Calculated properties

Within optB88-vdW, beta-magnesium silicide (+2.4% uniaxial strain along [111], other dimensions held) (remark: without LO-TO splitting) is found to have a highest phonon wavenumber at q = 0 (without LO–TO splitting) of 271 cm⁻¹. As measured, unstrained Mg2Si (Fm-3m) has a highest zone-centre phonon of 267 cm⁻¹ (at 300 K).
Within PET-OMAD-S (machine-learned potential), Ti₄PbN₂ [Cmcm, #63] (remark: without LO-TO splitting) is found to have a highest phonon wavenumber at q = 0 (without LO–TO splitting) of 541 cm⁻¹.
Within PET-OMat-S (machine-learned potential), Hf₄NiGaN₂ [P-6m2, #187] (remark: without LO-TO splitting) is found to have a highest phonon wavenumber at q = 0 (without LO–TO splitting) of 494 cm⁻¹.
Na₂SrCdSb₂ [P-4m2, #115] was studied in PET-OMAD-S (machine-learned potential) (remark: without LO-TO splitting), where its highest phonon wavenumber at q = 0 (without LO–TO splitting) equals 172 cm⁻¹.
Within PET-OMAD-S (machine-learned potential), Al₃N₂As [I-4m2, #119] (-1.5% biaxial strain in the (001) plane) (remark: without LO-TO splitting) is found to have a highest phonon wavenumber at q = 0 (without LO–TO splitting) of 611 cm⁻¹.
Within DFT-PBEsol, Nb₅In₃ [Cmmm, #65] (remark: without LO-TO splitting) is found to have a highest phonon wavenumber at q = 0 (without LO–TO splitting) of 239 cm⁻¹.
Within PET-OMat-S (machine-learned potential), Hg₂InAlCl₄ [Cm, #8] (remark: doubtful: it relaxed to a cell whose proportions differ from the given one's by over 8%; without LO-TO splitting) is found to have a highest phonon wavenumber at q = 0 (without LO–TO splitting) of 474 cm⁻¹.
Within PET-OMat-S (machine-learned potential), Mn2FeAs [F-43m] (remark: without LO-TO splitting) is found to have a highest phonon wavenumber at q = 0 (without LO–TO splitting) of 260 cm⁻¹.
Within SevenNet-l3i5 (machine-learned potential), Fe₁₀SnSi [C2/m, #12] (remark: without LO-TO splitting) is found to have a highest phonon wavenumber at q = 0 (without LO–TO splitting) of 288 cm⁻¹.
Mn₃NiSi₄ [R3, #146] was studied in SevenNet-0 (machine-learned potential) (remark: without LO-TO splitting), where its highest phonon wavenumber at q = 0 (without LO–TO splitting) equals 402 cm⁻¹.
Within DFT-PBEsol, NiAg [Pmma, #51] (remark: without LO-TO splitting) is found to have a highest phonon wavenumber at q = 0 (without LO–TO splitting) of 233 cm⁻¹.
Co₃Ag₄Cu [P2/m, #10] was studied in EAM (force field) (remark: without LO-TO splitting), where its highest phonon wavenumber at q = 0 (without LO–TO splitting) equals 233 cm⁻¹.
Within PET-OMAD-S (machine-learned potential), Ca₂Ir₄ZnGe₃ [P-4m2, #115] (remark: without LO-TO splitting) is found to have a highest phonon wavenumber at q = 0 (without LO–TO splitting) of 280 cm⁻¹.
Within DFT-r2SCAN, SrGa2 [P6/mmm] (+1.5% uniaxial strain along [1-100]) (remark: without LO-TO splitting) is found to have a highest phonon wavenumber at q = 0 (without LO–TO splitting) of 217 cm⁻¹.
Within MACE-MPA-0 (machine-learned potential), W2Co8NiGa [P3m1] (remark: without LO-TO splitting) is found to have a highest phonon wavenumber at q = 0 (without LO–TO splitting) of 345 cm⁻¹.
Within DFT-PBEsol, UReB3 [P63/mmc] (+1.2% biaxial strain in the (0001) plane) (remark: without LO-TO splitting) is found to have a highest phonon wavenumber at q = 0 (without LO–TO splitting) of 931 cm⁻¹.